Computed values

rev-vdW-DF2 run on Sb₆Se₂Te₇ (C2/m) finished: mean atomic volume = 31.6 Å³/atom
PBE run on CaAg (Cmcm), (100) surface, 6.1 Å film finished: average DOS within approximately ±0.2 eV of the Fermi level = 0.679 states/eV per atom
PET-OMat-S (machine-learned potential) run on TaNbN₂ (P6̄m2), Bi_Ta, sublattice concentration 1/9 finished: substitution energy = 6.09 eV
PET-OMat-S (machine-learned potential) run on Ta₂Nb₂CN₃ (P3m1) finished: lowest zone-center optical phonon frequency (negative if imaginary) = 92.18 cm⁻¹
HSE06@PBE run on HfSSe (P3m1), isolated sheet, 3-layer slab finished: theoretical minimum direct band gap = 2.523 eV
PBEsol run on ScInN2 (P3m1) finished: average ε∞ = 6.943
r2SCAN run on KSnAs (P63mc) finished: mean atomic volume = 31.7 Å³/atom [measured: volume = 31.13 Å³/atom (diffraction)]
HSE06 run on ZrTiO₄ (zirconium titanate) (I4₁/a) finished: theoretical VBM–CBM gap = 4.84 eV [measured: ZrTiO4 (alloy, Pbcn): band gap = 3.65 eV (diffuse reflectance at room temperature)]
PBEsol run on TaNbAsP (Imm2), Si_As, sublattice concentration 1/9 finished: substitution energy = 0.78 eV
PBE run on Si2CGe (R3m), (11-20) surface, 10.0 Å film (remark: doubtful: it includes the strain energy of another functional's geometry) finished: γ_surf = 0.30 J m-2
PBEsol run on MoRe₃S₄Te₄ (R3m), Vac_Te⁰ (next to 3 Re), calculated in a cell of 24 atoms (remark: doubtful) finished: average DOS within approximately ±0.4 eV of the Fermi level = 0.332 states/eV per atom
HSE06 run on Al₅InAs₅P (Cm) (remark: doubtful: it includes the strain energy of another functional's geometry) finished: E_mix (ref. Al₅InP₆ and Al₅InAs₆, both Cm) = 0.208 meV/atom
r2SCAN+rVV10 run on CoAg (P4/mmm) (remark: doubtful: it includes the strain energy of another functional's geometry) finished: alloy formation energy referenced to the Fm3̄m phases of silver and cobalt = 451.5 meV/atom
PBE run on GeSiO4 (C2221), (110) surface, 15.2 Å film finished: valence band maximum below the vacuum level = 8.23 eV
PBEsol run on MgZnF₄ (I4₁md) (remark: doubtful) finished: mh* (harmonic average over directions) = 2.913 m_0
PBE+D3(BJ) run on Mg₃CdO₄ (Pm3̄m) finished: theoretical maximum bandgap in the neighbourhood of the Fermi energy = 1.179 eV, theoretical HOMO-LUMO energy gap ΔEHL = 1.179 eV
PBEsol run on FeNiB (Ima2), (010) surface plane, t_film = 5.0 Å finished: average DOS within approximately ±0.2 eV of the Fermi level = 0.855 states/eV per atom, spin polarisation near the Fermi level = -60.22 %, highest spin magnetic moment among all atomic sites = 2.492 μB
PBEsol run on MgCdAsCl (P3m1), (112̄0) surface plane, t_film = 6.6 Å finished: theoretical VBM–CBM gap = 0.62 eV
PBE+D3(BJ) run on HfZrSe₄ (C2/m), isolated sheet, 1 monolayer finished: valence band maximum below the vacuum level = 5.49 eV
PBEsol run on β-tin silicon (I4₁/amd) finished: cell parameter a = 4.764 angstrom, unit-cell parameter c = 2.646 angstrom
PBEsol+D3(BJ) run on K3NaIn4Te8 (P422) finished: mh* (harmonic average over directions) = 0.575 m_0
PBEsol run on Zr₃C₂ (R3̄c) finished: cell parameter a = 5.704 angstrom, unit-cell parameter c = 16.06 angstrom, mass per unit volume = 6.554 g/cm3, mean nearest-neighbour distance = 2.301 angstrom, shortest interatomic contact = 2.301 angstrom
r2SCAN run on Zn₂SnGeN₄ (Pc) finished: cell parameter a = 5.339 angstrom, lattice parameter b = 5.659 angstrom, unit-cell parameter c = 8.466 angstrom, mass per unit volume = 6.319 g/cm3, mean nearest-neighbour distance = 1.931 angstrom, conventional-cell β = 129.0 °
r2SCAN run on Ga₂BAsSb₂ (Imm2), (100) surface plane, t_film = 7.9 Å finished: valence band maximum below the vacuum level = 4.57 eV
PBEsol run on Al₂O₃ (alumina) (R3̄) finished: formation enthalpy = -2.99 eV per atom [measured: Al2O3 (rhombohedral, R-3c): formation enthalpy = -1675.7 kJ/mol, or -3.4735 eV/atom (298 K)]
MACE-MPA-0+D3(BJ) (machine-learned potential) run on In₂Al₃As₄Sb (R3m), Vac_In⁰ (next to 3 As and 1 Sb), 30-atom cell, chemical potentials of the pure elements finished: formation enthalpy = 2.04 eV
PBEsol+U run on TaW₂Mo₂N₅ (P3m1), O_N (next to 3 Mo and 3 W), sublattice concentration 1/20 finished: average DOS within approximately ±0.4 eV of the Fermi level = 0.451 states/eV per atom
PBE run on wurtzite cadmium selenide, As_Se, sublattice concentration 1/18 (remark: doubtful) finished: total spin moment per cell = 0.304 μB, highest spin magnetic moment among all atomic sites = 0.108 μB
PBEsol run on Al3InN4 (Pmmm) finished: average ε∞ = 6.117
r2SCAN run on VRuN (I4̄m2), Se_N (next to 2 Ru and 4 V), sublattice concentration 1/10 finished: cell parameter a = 4.096 angstrom, unit-cell parameter c = 8.128 angstrom, ⟨dNN⟩ (dopant site, 6-fold coordination) = 2.389 angstrom, volume change per atom = 4.850 %
rev-vdW-DF2 run on MoSeTe (P3̄m1) finished: cell parameter a = 3.418 angstrom, unit-cell parameter c = 13.56 angstrom, mass per unit volume = 7.321 g/cm3, mean nearest-neighbour distance = 2.610 angstrom, average layer spacing d_avg = 6.781 angstrom
rigid-ion Morse (force field) run on MgZnO₂ (Cmmm), (010) surface plane, t_film = 7.8 Å finished: γ_surf = 2.91 J m-2